Computed values

trigonal Mg2PbSSe2 [P-3m1, trigonal]
functional: GGA-PBE
harmonic average of the effective mass of holes over crystal directions: 0.354 m0
Hill shear modulus: 32.21 GPa
VRH-averaged elastic modulus E: 81.62 GPa
C11: 93.04 GPa
C12: 38.37 GPa

rhombohedral Cl2ILi [R-3m, rhombohedral], at a pressure of 1.5 GPa
functional: HSE06@PBE
calculated electronic band gap: 2.4 eV

monoclinic AgAsO2 [C2, monoclinic], uniaxial strain ε = +0.5% along [001]
functional: GGA-PBEsol
frequency of the lowest Γ-point optical mode (negative values denote imaginary frequencies): 50.67 1/cm
average high-frequency dielectric constant: 4.631
long-wavelength refractive index n∞ averaged over polarisation directions: 2.152

tetragonal HfO6RuSr2 [I4/m, tetragonal]
functional: GGA-PBEsol
atomic volume: 13 Å^3/atom

InGaTe2 [I4/mcm], +3.6% biaxial strain in the (001) plane, other dimensions held
functional: CHGNet 0.3.0 (machine-learned potential)
remark: without LO-TO splitting
highest-frequency Γ mode without LO–TO splitting: 162 1/cm

monoclinic Ga2Ni3Sn2 [Cm, monoclinic], uniaxial strain ε = +1% along [100]
functional: GGA-PBE
atomic volume: 17 Å^3/atom

Ti2CN [P4/mmm], +1% biaxial strain in the (100) plane
functional: GGA-PBE
near-Fermi-level density of states (DOS, window half-width ≈ 0.2 eV): 0.326 states/eV per atom
average electron speed at the Fermi level: 5.831 10⁵ m/s
energy relative to the unstrained structure: 3.334 meV/atom
mean biaxial stress (tension positive): 5.549 GPa

rhombohedral Ge7Sn [R3, rhombohedral], under biaxial strain of +3.6% in the (0001) plane, other dimensions fixed
functional: PET-MAD-S 1.6 (machine-learned potential)
energy relative to the unstrained structure: 22.41 meV/atom
mean biaxial stress (tension positive): 4.115 GPa

rhombohedral CrMgO2 [R-3m, rhombohedral]
functional: GGA-PBEsol
remark: not the ground state; doubtful
maximum spin magnetic moment on a single atom: 1.819 Bohr magnetons

orthorhombic C4PbSi3 [Pmm2, orthorhombic]
functional: GFN1-xTB (tight binding)
compression modulus: 178 GPa

PtSnWSe6 [P3m1], at 0.5 GPa
functional: rev-vdW-DF2
a-axis lattice constant: 3.670 angstrom
c: 17.39 angstrom
D_calc: 7.953 g cm⁻³
average nearest-neighbor distance: 2.604 angstrom
minimum distance from Sn to its nearest neighbors: 2.693 angstrom
distance from Sn to its farthest first-shell neighbor: 2.696 angstrom

tetragonal GeS2SiZr2 [P-4m2, tetragonal], +0.8% biaxial strain parallel to (001)
functional: GGA-PBEsol
strain perpendicular to the (001) plane: -0.436 %

alpha-WB [I41/amd]
functional: GGA-PBEsol
atomic volume: 10 Å^3/atom
experiment: volume 10.27 Å³/atom (diffraction)

hexagonal AsCl2CsSr2 [P-6m2, hexagonal], shear strain of +2.25% between the [0001] and [1-100] directions
functional: GGA-PBEsol
calculated direct band gap: 0.483 eV

zinc blende GeSi, +1.2% biaxial strain parallel to (110)
functional: PBE+rVV10L
energy relative to the unstrained structure: 3.381 meV/atom
mean biaxial stress (tension positive): 2.050 GPa

tetragonal AgCu2La2 [P4/mbm, tetragonal]
functional: MACE-MPA-0 (machine-learned potential)
remark: without LO-TO splitting
highest-frequency Γ mode without LO–TO splitting: 160 1/cm

monoclinic Ge3Ni2Pd2Si [Pm, monoclinic], under biaxial strain of +2% in the (001) plane, other dimensions fixed
functional: GGA-PBEsol
average nearest-neighbor distance: 2.396 angstrom
minimum distance from Pd to its nearest neighbors: 2.388 angstrom
distance from Pd to its farthest first-shell neighbor: 2.941 angstrom

Pb3ZrTi2O9 [Pmm2], +2% biaxial strain in the (100) plane
functional: r2SCAN meta-GGA
remark: doubtful
harmonic average of the effective mass of holes over crystal directions: 0.562 m0

MnP-type NiSi [Pnma, orthorhombic]
functional: MACE-MPA-0 (machine-learned potential)
atomic volume: 12 Å^3/atom
experiment: volume 12.15 Å³/atom (diffraction)

α-SeSn
functional: DFT-LDA
harmonic average of the effective mass of holes over crystal directions: 0.226 m0
experiment: hole mass 0.15 m_e (orthorhombic, density-of-states)

Al3NAs2 [I-4m2]
functional: SevenNet-l3i5 (machine-learned potential)
remark: doubtful: it relaxed to a cell whose proportions differ from the given one's by over 8%
enthalpy of formation: -0.5 eV per atom

cubic Ag2Cu3Se4 [P-43m, cubic], +0.8% biaxial strain parallel to (001)
functional: DFT-LDA
energy relative to the unstrained structure: 0.349 meV/atom
mean biaxial stress (tension positive): 0.277 GPa

orthorhombic CoMnNiS4 [Imma, orthorhombic]
functional: GGA-PBE
atomic volume: 15 Å^3/atom

monoclinic CoNiPdPt [Pm, monoclinic]
functional: PET-OMat-S (machine-learned potential)
compression modulus: 166 GPa

Co4NiSi10 [C2/m], +0.8% uniaxial strain along [001]
functional: GGA-PBE
a-axis lattice constant: 12.56 angstrom
b lattice parameter: 3.784 angstrom
c: 9.319 angstrom
D_calc: 4.930 g cm⁻³
average nearest-neighbor distance: 2.313 angstrom
minimum distance from Si to its nearest neighbors: 2.300 angstrom

monoclinic Ni2Pd [C2/c, monoclinic], +1.6% biaxial strain parallel to (010)
functional: PW91
magnetic moment per atom: 0.5 Bohr magnetons per atom

trigonal MgO3Zn2 [P-3m1, trigonal]
functional: SevenNet-0+D3(BJ) (machine-learned potential)
ΔE relative to the P2/m configuration: 0.838 meV/atom

monoclinic GaSe4Tl2Y [P2/m, monoclinic]
functional: PET-OMat-S (machine-learned potential)
Hill shear modulus: 14.59 GPa
VRH-averaged elastic modulus E: 38.85 GPa

monoclinic MgS2Zn [Cm, monoclinic], +1.2% biaxial strain parallel to (001)
functional: r2SCAN meta-GGA
atomic volume: 21 Å^3/atom

rhombohedral KLiO6Ta2 [R3, rhombohedral]
functional: PBE0@PBE
calculated direct band gap: 5.348 eV

HfMoN2 [P-6m2]
functional: GGA-PBEsol
enthalpy of formation: -1.1 eV per atom

Cd4S2TeSe [Amm2]
functional: GGA-PBEsol
atomic volume: 28 Å^3/atom